{"compound": "Sn₃PbSeS₃", "space_group": "P4/mmm", "method": "PET-MAD-S 1.6 (machine-learned potential)", "enthalpy of formation [eV per atom]": -0.48}
{"compound": "MoN", "space_group": "P6₃/mmc", "method": "PBE", "mean atomic volume [A^3/atom]": 10.1, "expt.": "MoN (P63mc): volume 10.01 Å³/atom (diffraction)"}